Computed values

[DFT (PBEsol)] trigonal Ca2TeCl2 (P-3m1, #164): second-order elastic constant C33 = 37.03 GPa, second-order elastic constant C44 = 30.63 GPa, Voigt-Reuss-Hill Poisson ratio ν_VRH = 0.317, longitudinal wave velocity of the polycrystalline aggregate = 4.179 km/s, polycrystalline transverse sound velocity = 2.162 km/s, θ_D from elastic constants = 239.8 K
[BEEF-vdW] hexagonal Ba4SrGaAl5 (P-6m2, #187): density of electronic states g(E) within roughly 0.4 eV on either side of the Fermi level = 0.695 states/eV per atom
[SOGGA] trigonal Ta2NbSiC4 (P3m1, #156): density of electronic states g(E) within roughly 0.2 eV on either side of the Fermi level = 0.467 states/eV per atom
[r2SCAN+SOC] tetragonal Ta2VMo3 (101) surface (P4/mmm, #123), 11.9 Å film: work function φ = 3.76 eV
[DFT (r2SCAN)] β′-Mg9Si5: density of electronic states g(E) within roughly 0.4 eV on either side of the Fermi level = 0.067 states/eV per atom
[DFT (PBEsol)] trigonal CoCu2Al3 (11-20) surface (P3m1, #156), 8.2 Å film: surface energy per unit area = 1.59 J m⁻²
[DFT (LDA)] HfTi2Mn8Zn (P3m1), W substituting for Mn (next to 3 Hf, 6 Mn and 3 Ti), 4.17% W: density of electronic states g(E) within roughly 0.4 eV on either side of the Fermi level = 1.174 states/eV per atom
[r2SCAN+D3(BJ)-ATM] orthorhombic Sr2ZnSb2 (Cmc21, #36): E_f = -1.00 eV/atom
[DFT (PBEsol)] Mg2Ge2PAs3 (C2): incompressibility = 60 GPa
[DFT (PBEsol)] monoclinic PtPd3Ni4Si8 (Pm, #6), Al-on-Ni substitution (AlNi) (10-fold site), 1 in 8: ΔE_sub = 2.14 eV
[r2SCAN+D3(BJ)] Ti6ZnAs2 (P-62m), (10-10) surface, 17.8 Å film: density of electronic states g(E) within roughly 0.2 eV on either side of the Fermi level = 0.905 states/eV per atom
[DFT (r2SCAN)] tetragonal KMgBi (P4/nmm, #129): theoretical largest spacing between adjacent energy levels near the Fermi level = 0.967 eV, theoretical gap between the highest occupied and lowest unoccupied levels = 0.967 eV [experimental value: band gap 0.02 eV (single crystal, 5.2 K, scanning tunnelling spectroscopy)]